| compound | space group | case | observed | theory | result |
|---|---|---|---|---|---|
| tetragonal Mo$_2$Al$_3$ | I4/mmm | - | - | r2SCAN+rVV10 | volume 15.2 Å³ per atom |
| wurtzite-derived Mg$_2$PN$_3$ | - | +1.2% equibiaxial strain in (100) | unstrained Mg2PN3 (Cmc21): optical gap = 5.0 eV (at an unstated temperature, by diffuse reflectance spectroscopy) | DD-r2SCANH | theoretical band gap 5.98 eV |
| gamma-tellurium dioxide | P2$_1$2$_1$2$_1$ | uniaxially strained by -2% along [001] | - | PBEsol | mean electron mass 0.61 electron masses |
| rhombohedral Mn$_2$S$_3$ (manganese(III) sulfide) | R$\bar{3}$c | at 4.5 GPa | - | LDA | density of states within about 0.2 eV of the Fermi level 0.696 states/eV per atom; largest spin moment on one atom 1.755 μB |
| orthorhombic Zr$_2$TiCo$_2$Si$_3$ | Cmc2$_1$ | -1% equibiaxial strain in (001) | - | HISS | volume 14.3 Å³ per atom |
| orthorhombic Fe$_5$B$_2$ | Cmmm | - | - | PBEsol+DMFT | largest lasting moment of a d shell in the paramagnet 1.779 μB; largest instantaneous moment of a d shell 2.343 μB |
| Fe7Pd | I4/mmm | - | - | SevenNet-0 (machine-learned potential) | elastic constant C44 53.72 GPa; Poisson's ratio (Hill average) 0.399; longitudinal speed of sound in a polycrystal 5.008 km/s; transverse speed of sound in a polycrystal 2.051 km/s; elastic Debye temperature 298.9 K |
| ZrSi4C5 | P3m1 | - | - | r2SCAN | theoretical smallest direct gap 1.279 eV |